Calculated properties

Formula  Space group  System  Functional  Remark  Result  observed
Hf2Zr3TiN6  No. 156  neutral Hf-site vacancy (VHf) (site 2 of 2), 48-atom cell  GGA-PBEsol  -  near-Fermi-level density of states (DOS, window half-width ≈ 0.4 eV) 0.306 states/eV per atom  -
BaSnF4  No. 129  isolated sheet, 2 layers  HSE06  doubtful: the step to a band edge, which was taken from another method's bands, may not hold here  calculated direct gap Eg,dir 4.371 eV  -
cubic perovskite BiAlO3  -  -  HSE06@PBE  -  calculated bandgap 3.0 eV  -
RuGe  No. 221  -  GGA-PBE  -  ΔHf -0.2 eV atom⁻¹  -
beta-GaS  No. 194  under -2.25% of biaxial strain in the (0001) plane  PBE+D3(BJ)  -  lattice parameter a 3.506 Å; c-axis length 15.60 Å  unstrained GaS (hexagonal, layered, P63/mmc): a = 3.59, c = 15.49 Å
polar orthorhombic ZrO2  -  (010) face, 15.3 Å film  HSE06@PBE  -  calculated direct gap Eg,dir 5.146 eV  bulk ZrO2 (monoclinic, P21/c): smallest direct gap = 5.3 eV (electron energy loss spectroscopy)
CaH4CdO4  No. 10  isolated sheet, 2 layers  revPBE+D3(BJ)  -  electron affinity χ 1.5 eV  -
VNbO4  Imm2  (100) surface, 6.0 Å film  GGA-PBE  -  near-Fermi-level density of states (DOS, window half-width ≈ 0.2 eV) 0.283 states/eV per atom; degree of spin polarisation around EF 99.02 %; maximum atom-resolved spin moment 1.596 μ_B  -